r²SCAN+rVV10 run on K2(SH)I in P21/m finished: formation energy from the elements = -1.22 eV atom⁻¹
r²SCAN+rVV10 run on C6H8N2O in #14 finished: formation energy from the elements = -0.20 eV atom⁻¹
r²SCAN run on Cu3 Ni4 Sn1 in #51 finished: formation energy from the elements = -0.01 eV atom⁻¹
r²SCAN run on Ag1 Nb3 Se6 in #193 finished: formation energy from the elements = -0.89 eV atom⁻¹
r²SCAN run on Gd(IO3)3 in P21/c finished: formation energy from the elements = -1.03 eV atom⁻¹; vs measured: Gd(IO3)3 (phase not stated): formation enthalpy -327 kcal/mol (298 K)
r²SCAN+U run on F6 Li1 Np1 in #12 finished: formation energy from the elements = -3.45 eV atom⁻¹
r²SCAN+U run on Mo3 O12 Sr4 Ti1 in #10 finished: formation energy from the elements = -2.84 eV atom⁻¹
r²SCAN run on Ag4 Ba1 In1 in #216 finished: formation energy from the elements = -0.18 eV atom⁻¹
r²SCAN+rVV10 run on AgInSnTe4 in I-4 finished: formation energy from the elements = -0.27 eV atom⁻¹
r²SCAN+rVV10 run on C10H20CuN2O6 in P21/c finished: formation energy from the elements = -0.46 eV atom⁻¹
r²SCAN run on La2RhSn6 in Amm2 finished: formation energy from the elements = -0.62 eV atom⁻¹
r²SCAN run on Mg5 Pt4 Zn4 in #87 finished: formation energy from the elements = -0.63 eV atom⁻¹
r²SCAN run on RhPb in P6/mmm finished: formation energy from the elements = -0.15 eV atom⁻¹; vs measured: formation enthalpy -33 kJ/mol (high-temperature direct synthesis calorimetry)
r²SCAN+rVV10 run on Cr1 Se5 Ta1 in #11 finished: formation energy from the elements = -0.74 eV atom⁻¹
r²SCAN run on Ba2 Pt6 Sb1 Sn1 in #12 finished: formation energy from the elements = -0.72 eV atom⁻¹
r²SCAN+rVV10 run on S2 V1 in #12 finished: formation energy from the elements = -1.03 eV atom⁻¹
r²SCAN+rVV10 run on C10H14FN5O5 in P21 finished: formation energy from the elements = -0.44 eV atom⁻¹
r²SCAN run on Au1 Na1 O2 in #63 finished: formation energy from the elements = -0.85 eV atom⁻¹
r²SCAN run on NbRh4Zn3 in P4/mmm finished: formation energy from the elements = -0.59 eV atom⁻¹
r²SCAN run on alpha-Ca(BH4)2 in #70 finished: formation energy from the elements = -0.41 eV atom⁻¹
r²SCAN run on Co1 Ge2 La1 Mn1 in #119 finished: formation energy from the elements = -0.58 eV atom⁻¹
r²SCAN run on Eu1 Os1 Rh1 Si2 in #119 finished: formation energy from the elements = -0.88 eV atom⁻¹
r²SCAN+rVV10 run on Ag2 Ba1 Cl6 Pb1 in #146 finished: formation energy from the elements = -1.55 eV atom⁻¹
r²SCAN run on ScSe in P63/mmc finished: formation energy from the elements = -1.73 eV atom⁻¹
r²SCAN run on Au1 Cu4 Pd5 in #123 finished: formation energy from the elements = -0.12 eV atom⁻¹
r²SCAN+U run on Cr1 F6 Li3 in #15 finished: formation energy from the elements = -3.15 eV atom⁻¹
r²SCAN run on Ba2 Pt1 Zn2 in #12 finished: formation energy from the elements = -0.51 eV atom⁻¹
r²SCAN run on Ga3 Ir4 Sn1 Sr2 in #115 finished: formation energy from the elements = -0.58 eV atom⁻¹
r²SCAN run on Ga1 Ge2 Sc2 in #71 finished: formation energy from the elements = -0.69 eV atom⁻¹
r²SCAN run on Ca5 Ga2 Ge5 in #12 finished: formation energy from the elements = -0.57 eV atom⁻¹
r²SCAN run on Ba2 Bi1 Eu1 O6 in #2 finished: formation energy from the elements = -2.48 eV atom⁻¹
r²SCAN+rVV10 run on Bi1 Br6 In2 Na1 in #14 finished: formation energy from the elements = -0.97 eV atom⁻¹